{"formula": "In3Ga2AlP6", "sg": "Pm", "xc": "DFT (PBEsol)", "remark": "without LO-TO splitting", "top optical phonon [cm-1]": 430}
{"formula": "InAl2GaSb3As", "sg": "Pm", "xc": "r2SCAN meta-GGA", "shortest distance from Ga to its first shell of neighbours [Å]": 2.585, "longest distance from Ga to its first shell of neighbours [Å]": 2.717}
{"formula": "C15H10O2", "sg": "P-1", "case": "at 1 GPa", "observed": "C15H10O2 (P-1) at ambient pressure: volume 9.78 Å³/atom (296 K, diffraction)", "xc": "PET-OMat-S+D3(BJ) (machine-learned potential)", "volume [Å³/atom]": 8.6}
{"formula": "ordered GaTe0.5S0.5", "sg": "R3m", "case": "-3% uniaxial strain along [1-100]", "xc": "PBEsol+D3", "energy relative to the unstrained cell [meV/atom]": 5.331, "uniaxial stress, positive in tension [GPa]": -2.327}
{"formula": "MoZn", "sg": "I4/mmm", "case": "-1% biaxial strain in the (100) plane", "xc": "PET-OMAD-S (machine-learned potential)", "energy relative to the unstrained cell [meV/atom]": 2.933, "mean in-plane stress, positive in tension [GPa]": -3.288}
{"formula": "In5GaAlN7", "sg": "R3m", "case": "-1.5% uniaxial strain along [0001]", "xc": "DFT (PBEsol)", "volume [Å³/atom]": 11.4}
{"formula": "Hf5ZrC2P2", "sg": "Amm2", "xc": "r²SCAN-L", "density of states within about 0.2 eV of the Fermi level [states/eV per atom]": 0.352}
{"formula": "Co5Cu7", "sg": "Cmmm", "xc": "r2SCAN meta-GGA", "remark": "without LO-TO splitting", "top optical phonon [cm-1]": 275}
{"formula": "BeMg3SeTe3", "sg": "Amm2", "xc": "MACE-MPA-0+D3(BJ) (machine-learned potential)", "bulk modulus [GPa]": 54}
{"formula": "Fe2AgGa3", "sg": "P4/mmm", "case": "no spin", "xc": "DFT-LDA", "remark": "doubtful: it includes the strain energy of another functional's geometry", "energy relative to the ferromagnetic start [meV per Fe atom]": 2.42}
{"formula": "InLaAu2Zn2", "sg": "C2/m", "xc": "HISS", "density of states within about 0.2 eV of the Fermi level [states/eV per atom]": 0.445}
{"formula": "CrCo2B4", "sg": "Immm", "xc": "DFT (PBEsol)", "volume [Å³/atom]": 7.5}
{"formula": "CsBi4Te6", "sg": "C2/m", "case": "+2% biaxial strain in the (100) plane", "observed": "unstrained CsBi4Te6 (C2/m): volume 36.49 Å³/atom (293 K, diffraction)", "xc": "DFT (PBEsol)", "volume [Å³/atom]": 37.2}
{"formula": "MgCd4SeTe4", "sg": "R3m", "xc": "PET-OMat-S+D3(BJ) (machine-learned potential)", "remark": "without LO-TO splitting", "top optical phonon [cm-1]": 272}
{"formula": "Mo3GaC2", "sg": "P6_3/mmc", "xc": "DFT (PBEsol)", "volume [Å³/atom]": 12.1}
{"formula": "Zn3PrBi2", "sg": "P-3m1", "case": "+2.4% biaxial strain in the (0001) plane", "xc": "PBEsol+SOC", "density of states within about 0.2 eV of the Fermi level [states/eV per atom]": 1.447, "largest spin moment on one atom [μB]": 2.077, "largest orbital moment on one atom, in size [μB]": 2.144}
{"formula": "TaW7", "sg": "P4/mmm", "case": "+1% biaxial strain in the (100) plane", "xc": "GFN1-xTB (tight binding)", "energy relative to the unstrained cell [meV/atom]": 6.153, "mean in-plane stress, positive in tension [GPa]": 5.649}
{"formula": "BaSrCdLaTe4", "sg": "Imma", "case": "Imma order with 100% unlike pairs", "xc": "HSEsol", "calculated band gap [eV]": 0.00}
{"formula": "UPtCu4", "sg": "F-43m", "xc": "r²SCAN0", "remark": "doubtful", "calculated band gap [eV]": 1.30}
{"formula": "CdHgTiSe4", "sg": "I-4", "xc": "PET-MAD-S 1.6 (machine-learned potential)", "lowest optical phonon at the zone centre (negative if imaginary) [cm⁻¹]": 37.81}
{"formula": "Fe2Ru9Zn", "sg": "P4/mmm", "xc": "PBEsol+DMFT", "largest lasting moment of a d shell in the paramagnet [μB]": 0.815, "largest instantaneous moment of a d shell [μB]": 2.069, "mass enhancement of the quasiparticles": 1.465}
{"formula": "Ti2NbNi3Cu3Al3", "sg": "Imm2", "case": "at 10 GPa", "xc": "HSE06 hybrid DFT", "calculated band gap [eV]": 0.00}
{"formula": "ordered Zr0.5Ti0.5S2", "sg": "P2/m", "case": "-1.5% biaxial strain in the (100) plane", "xc": "M08-SO", "calculated band gap [eV]": 3.23}
{"formula": "Pd5Cu4", "sg": "I4/mmm", "case": "-1% biaxial strain in the (100) plane", "xc": "r2SCAN meta-GGA", "calculated band gap [eV]": 0.00}
{"formula": "HgCl2", "sg": "Pnma", "case": "+1.5% biaxial strain in the (100) plane", "observed": "unstrained HgCl2 (Pnma): band gap 4.4 eV", "xc": "HSE06+D3", "calculated smallest direct gap [eV]": 4.406, "energy relative to the unstrained cell [meV/atom]": 0.584, "mean in-plane stress, positive in tension [GPa]": 0.247}
{"formula": "ordered Sn0.25Ge0.75S", "sg": "Pmmm", "xc": "MS2", "density of states within about 0.2 eV of the Fermi level [states/eV per atom]": 0.021}
{"formula": "ordered Hg0.5Zn0.5Te", "sg": "P3m1", "xc": "r2SCAN meta-GGA", "median energy of the optical transitions [eV]": 3.586}
{"formula": "Pb3Cd2S5", "sg": "I4/mmm", "xc": "r²SCAN+rVV10", "calculated smallest direct gap [eV]": 0.986}
{"formula": "NbW3SSe7", "sg": "P3m1", "case": "at 3 GPa", "xc": "r²SCAN+D3(BJ)", "volume [Å³/atom]": 19.5}
{"formula": "Mg2SnSiN4", "sg": "I-42m", "xc": "DFT (PBEsol)", "onset of strong absorption (10 per μm) [eV]": 3.352, "reflectance at 589 nm [%]": 19.84, "refractive index at 589 nm": 2.599, "extinction coefficient at 589 nm": 0.122, "refractive index at 193 nm": 2.441, "extinction coefficient at 193 nm": 1.160}
{"formula": "C4H8I4Sn", "sg": "P-42_1c", "case": "+1.5% biaxial strain in the (110) plane, other dimensions held", "xc": "HSE06+D3", "mean distance to the nearest neighbour [Å]": 1.397, "shortest distance from H to its first shell of neighbours [Å]": 1.087, "longest distance from H to its first shell of neighbours [Å]": 1.088}
{"formula": "Cs2MnF4", "sg": "I4/mmm", "xc": "r²SCAN+rVV10", "remark": "not the ground state", "net moment [μB/atom]": 0.71}